Calculated properties

crystal  space group  case  functional  remark  result  measured
ordered Ga0.5Al0.5N  R3m, rhombohedral  +1% (0001) biaxial strain  PET-OMat-S (machine-learned potential)  -  strain energy per atom 3.009 meV per atom; mean biaxial stress (tension positive) 4.240 GPa  -
ordered In0.5Ga0.5As0.5Sb0.5  P4mm, tetragonal  +1.5% (001) biaxial strain  DFT-PBEsol  -  density of states within about 0.2 eV of the Fermi energy 0.373 states/eV per atom; average vF 8.095 10⁵ m/s; direction-averaged Drude plasma frequency 5.497 eV; ωp (basal plane) 6.520 eV; c-axis Drude plasma frequency 2.373 eV; directionally averaged resistivity–mean free path product 15.05 10⁻¹⁶ Ω m²  -
ordered GeS0.2Se0.2Te0.6  Cm, monoclinic  +2% (001) biaxial strain  HISS+SOC  -  calculated band gap 0.49 eV  -
W2TaMo3  Cmm2, orthorhombic  constrained to the Ti2TaMo3 lattice  r²SCAN+SOC  -  calculated band gap 0.00 eV  -
Sc2N  P63mc, hexagonal  +3.6% (11-20) biaxial strain  DFT-PBEsol  -  density of states within about 0.2 eV of the Fermi energy 0.925 states/eV per atom; strain energy per atom 27.16 meV per atom; mean biaxial stress (tension positive) 7.131 GPa  -
InAl2AsSb2  P3m1, trigonal  -  GW (G0W0 from r²SCAN)  -  calculated minimum direct band gap 0.628 eV  -
SrZrPt2Zn2  P-3m1, trigonal  -  DFT-r2SCAN  -  density of states within about 0.2 eV of the Fermi energy 0.635 states/eV per atom; direction-averaged Drude plasma frequency 4.621 eV; ωp (basal plane) 5.392 eV; c-axis Drude plasma frequency 2.432 eV; directionally averaged resistivity–mean free path product 13.04 10⁻¹⁶ Ω m²; basal-plane resistivity scaling figure of merit (ρ0λ) 10.04 10⁻¹⁶ Ω m²  -
MoTe2  P-6m2, hexagonal  -  r²SCAN+rVV10  -  enthalpy of formation -0.29 eV per atom  MoTe2 (P21/m): formation enthalpy = -84 kJ/mol (powder, 298.15 K, quoted from O'Hare and Hope)
ordered Ga0.75Al0.25P0.75As0.25  R3m, rhombohedral  -  DFT-PBEsol  -  lowest zone-center optical phonon frequency (negative if imaginary) 61.68 cm⁻¹; κl,avg (300 K) 46.45 W m-1 K-1; κph(300 K) perpendicular to the c axis 50.29 W m-1 K-1; κph ∥ c at 300 K 38.76 W m-1 K-1; isotopically pure lattice thermal conductivity κ_pure at 300 K, averaged over x, y and z 48.16 W m-1 K-1  -
Zr3TaC  Pm-3m, cubic  -  DFT-r2SCAN  -  lowest zone-center optical phonon frequency (negative if imaginary) 118.3 cm⁻¹  -
ordered Sr2Mg0.5Cd0.5PAs  Pm, monoclinic  -  DFT (LDA)  -  enthalpy of formation -0.97 eV per atom  -
LaAgSeTe  R-3m, rhombohedral  -  DFT-PBEsol  without LO-TO splitting  highest Γ-point phonon frequency 177 cm⁻¹  -